Computed values

Formula & Space group & measured & Method & Remark & V/N [Å^3/atom] \\
\hline
AsSeCl & C2/m & - & PET-OMat-S+D3(BJ) (machine-learned potential) & - & 24.3 \\
LaMgNO & Pmc2$_{1}$ & - & PBEsol & - & 16.1 \\
CdZr$_{2}$Mg$_{2}$ & I4/mmm & - & SG4 & - & 21.4 \\
NiPt$_{2}$Fe$_{3}$ & C2/m & - & r2SCAN & - & 13.2 \\
Ti4Co3Pd & R-3m & - & MACE-MPA-0 (machine-learned potential) & - & 14.0 \\
NiAsS & Pca21 & NiAsS (P213): volume 15.34 Å³/atom (diffraction) & r2SCAN & - & 15.2 \\
Cu$_{2}$CaSrO$_{4}$ & I4/mmm & - & PET-OMAD-S (machine-learned potential) & - & 12.2 \\
TaAu2 & Cmmm & - & PBEsol & - & 16.8 \\
ReSr$_{2}$BaO$_{6}$ & I4/m & - & PBEsol & - & 15.4 \\
Ti$_{8}$HfNi$_{9}$ & P31m & - & MACE-MPA-0 (machine-learned potential) & - & 13.9 \\
In$_{2}$AgSr & R$\bar{3}$m & - & optPBE-vdW & - & 29.3 \\
Al$_{3}$Mn & Fmmm & - & HISS & doubtful & 16.0 \\
La$_{3}$NPBi & P2$_{1}$/m & - & PBEsol & - & 29.8 \\
Sn$_{2}$Pb$_{3}$S$_{4}$Se & I4mm & - & PBEsol & - & 25.4 \\
AlPt$_{2}$Mg & I4/mmm & - & PET-OMat-S (machine-learned potential) & - & 15.1 \\
LaRuIrAsP & C2221 & - & HISS & - & 18.2 \\
In$_{2}$Ag$_{2}$AuPd$_{2}$ & C2/m & - & r2SCAN & - & 17.8 \\
Pd2CdIn5 & Amm2 & - & r2SCAN & - & 21.5 \\
Rh$_{3}$RuOs$_{2}$Ba$_{3}$P$_{6}$ & F222 & - & r2SCAN+SOC & - & 20.0 \\
SnGeS4 & I-4 & - & PET-MAD-S 1.6+D3(BJ) (machine-learned potential) & - & 25.2 \\
Sr$_{2}$SiO$_{4}$ & Fddd & - & AM05 & - & 15.1 \\
Ti$_{5}$Si & R32 & - & r2SCAN & - & 16.2 \\
Co$_{2}$Nb$_{2}$SiGe & P$\bar{4}$m2 & - & OFR2 & - & 14.7 \\
ScSe & P$\bar{6}$m2 & ScSe (Fm-3m): volume 20.09 Å³/atom (diffraction) & r2SCAN+rVV10 & - & 20.4 \\
NaBe4P3 & C2/m & - & PBEsol & - & 14.2 \\
PtTaS$_{2}$Se$_{2}$ & Cm & - & r2SCAN+D3(BJ) & - & 20.7 \\
GaAu$_{3}$Sr & P4/nmm & - & PBEsol & - & 21.6 \\
TaBiO$_{4}$ & Cm & TaBiO4 (Pnna): volume 13.72 Å³/atom (diffraction) & PET-OMAD-S (machine-learned potential) & - & 15.1 \\
Sn$_{3}$Hg$_{2}$CdAg$_{6}$S$_{6}$Se$_{6}$ & P1 & - & r2SCAN & - & 26.3 \\
Ba2Sc2Au2TeSe5 & Pm & - & PBEsol & - & 25.9 \\
GaAgMg$_{2}$Se$_{3}$S & Cm & - & r2SCAN & - & 24.6 \\
Ge$_{2}$Si$_{5}$C & I$\bar{4}$ & - & PBEsol & - & 17.5 \\